Computed values

| Crystal | Symmetry | Case | expt. | Theory | Remark | Result |
|---|---|---|---|---|---|---|
| SnGeSi4 | No. 44 | -0.75% biaxial strain in the (001) plane | - | PBEsol | without LO-TO splitting | highest phonon wavenumber at q = 0 (without LO–TO splitting) 464 cm⁻¹ |
| L12 LaSn3 | - | - | Debye temperature = 205 K (calorimetric, experimental value quoted from Bucher et al.) | MACE-MPA-0 (machine-learned potential) | - | polycrystalline longitudinal sound velocity 3.319 km/s; polycrystalline transverse sound velocity 1.746 km/s; Debye temperature from elastic constants 192.3 K |
| ZrAg5Sn2 | No. 25 | -1% biaxial strain in the (100) plane | - | PET-OMAD-S (machine-learned potential) | doubtful: it relaxed to a cell whose proportions differ from the given one's by over 8% | atomic volume 18.5 Å3/atom |
| InGa5Al2N8 | No. 119 | - | - | HSE06@PBE | - | computed direct gap E_g,dir 2.967 eV |
| AuCu2AsS4 | P-42m | - | - | PET-OMat-S (machine-learned potential) | - | Hill shear modulus 19.40 GPa; VRH Young's modulus 53.29 GPa; elastic tensor component C11 87.77 GPa; elastic tensor component C12 63.99 GPa; elastic tensor component C13 61.20 GPa; elastic tensor component C33 83.76 GPa |
| Li2FeCoP2 | P-4m2 | -0.5% biaxial strain in the (001) plane | - | PBEsol | doubtful: the average over energy may be far from the value at the Fermi level itself, and can even change the other way | DOS within ~0.2 eV of E_F 0.236 states/eV per atom |
| spinel MgGa2O4 | No. 227 | -2% biaxial strain in the (001) plane | - | PET-OMAD-S (machine-learned potential) | - | atomic volume 10.3 Å3/atom |
| α-GaPO4 | P3121 | - | band gap = 7.1 eV | BLYP | - | computed direct gap E_g,dir 4.505 eV |
| K2OsCl3Br3 | No. 42 | - | - | r2SCAN | doubtful: it includes the strain energy of another functional's geometry | enthalpy of formation -1.28 eV atom⁻¹ |
| rock-salt ZrC | - | at 15 GPa | ZrC (cubic, Fm-3m) at ambient pressure: density = 6.56 g/cm³ (theoretical density); ZrC (fcc, Fm-3m) at ambient pressure: a = 4.693 Å | PBEsol | - | unit cell dimension a 4.584 Å; ρ 7.118 g/cm³; average distance from each atom to its closest neighbor 2.292 Å; shortest center-to-vertex distance in the C coordination polyhedron 2.292 Å; distance from carbon to the furthest atom in its first coordination sphere 2.292 Å; dilatation ΔV/V -5.518 % |
| CuFeCoAu | No. 25 | +0.8% biaxial strain in the (001) plane | - | PBE | - | total magnetic moment per atom 1.16 Bohr magnetons per atom |
| Sr2ZrRuO6 | No. 53 | - | - | PBE | - | total magnetic moment per atom 0.20 Bohr magnetons per atom |
| TaMoN2 | No. 123 | - | - | TPSS | - | DOS within ~0.2 eV of E_F 0.549 states/eV per atom |
| hexagonal GaP | - | - | GaP (F-43m): volume = 20.24 Å³/atom (diffraction) | RPBE+D3 | - | atomic volume 21.1 Å3/atom |
| TiWO5 | No. 26 | - | - | PBEsol | - | atomic volume 15.9 Å3/atom |
| PbAl2Te4 | I422 | - | - | PET-OMat-S (machine-learned potential) | - | enthalpy of formation -0.42 eV atom⁻¹ |